Computed values

Task: estimate the HSE06 result for NbZn₂Tl (P4/mmm).
Answer: theoretical band gap Eg 0.00 eV

Task: estimate the GW (G0W0 from PBEsol) result for ScGaO₃ (P6₃/mmc).
Answer: theoretical band gap Eg 3.56 eV

Task: estimate the PBEsol result for V3Se (I-42m) (+3% uniaxial strain along [001]).
Answer: theoretical band gap Eg 0.00 eV

Q: What does HSE06 give for VPd₅Te (P4/mmm) (-1.5% [001] uniaxial strain)?
A: The theoretical band gap Eg is 0.00 eV.

Q: What does HSE06 give for W₂Ru₅Ni (Amm2) (-1% (001) biaxial strain)?
A: The theoretical band gap Eg is 0.00 eV.

Task: estimate the HSE06 result for V₄InC₂As (P6̄m2).
Answer: theoretical band gap Eg 0.00 eV

Task: estimate the HISS result for Ca₂V₃O₈ (C2/m) (+0.75% (001) biaxial strain).
Answer: theoretical band gap Eg 3.76 eV

Q: What does r2SCAN give for ordered In₀.₆Ga₀.₂Al₀.₂Sb (Imm2)?
A: The theoretical band gap Eg is 0.33 eV.

Q: What does r2SCAN give for InBPAs (R3m) (lattice fixed to that of GaBPAs)?
A: The theoretical band gap Eg is 0.00 eV.

Q: What does PBEsol give for Y₄SnTe₄ (C2/m) (+1.5% biaxial strain parallel to (100), zero out-of-plane strain)?
A: The theoretical band gap Eg is 0.00 eV.

Task: estimate the HSEsol result for Ni₃Au₂CuSn₂ (Pm).
Answer: theoretical band gap Eg 0.00 eV

Q: What does SCAN give for Si₃Ge₄ (C2/m)?
A: The theoretical band gap Eg is 0.76 eV.

Task: estimate the mBEEF result for BiZnSbO (P4/nmm).
Answer: theoretical band gap Eg 0.00 eV

Q: What does TASK give for C4H9NO2Se (P-1) (+1% uniaxial strain along [010])?
A: The theoretical band gap Eg is 5.01 eV.

Task: estimate the r2SCAN result for YTaN₂O (Ima2).
Answer: theoretical band gap Eg 1.52 eV
Measurements on YTaN2O (alloy, Pnma) find a band gap of 2.1 eV (diffuse reflectance).

Task: estimate the HSE06+D3 result for SrBi₂O₄ (R3̄m).
Answer: theoretical band gap Eg 3.33 eV